DFT results

Within r²SCAN, NaCu5 [P6/mmm] is found to have a cell volume per atom of 14 Å^3/atom.
In the lab, SrPbO3 (Pnma) shows a volume of 14.54 Å³/atom (diffraction). Within r²SCAN, orthorhombic SrPbO3 [Pnma] is found to have a cell volume per atom of 15 Å^3/atom.
Within r²SCAN, Ba<sub>2</sub>LaReO<sub>6</sub> [#87] is found to have a density of 7.29 g cm⁻³, an energy above the convex hull of competing phases of 31 meV atom⁻¹, a cohesive energy of 6.08 eV atom⁻¹ and a total DOS at the Fermi energy of 0.27 per eV per atom.
Within r²SCAN, Mg<sub>4</sub>Rh<sub>3</sub>Pt<sub>9</sub> [#221] is found to have a shear modulus G of 89 GPa and a modulus of elasticity in tension of 232 GPa.
RhSn11Ge4O31F [Fmm2] was studied in r²SCAN, where its formation enthalpy equals -1.8 eV atom⁻¹.
Be<sub>2</sub>GaAlSbAsTe<sub>2</sub> [#160] was studied in r2SCAN+rVV10, where its bulk elastic modulus equals 62 GPa.
La<sub>4</sub>Si<sub>4</sub>O<sub>5</sub>N<sub>6</sub> [#198] was studied in r²SCAN, where its density equals 5.03 g cm⁻³ and its cohesive energy equals 6.46 eV atom⁻¹.
Ta<sub>2</sub>WC<sub>3</sub> [#71] was studied in r²SCAN, where its cell volume per atom equals 11 Å^3/atom.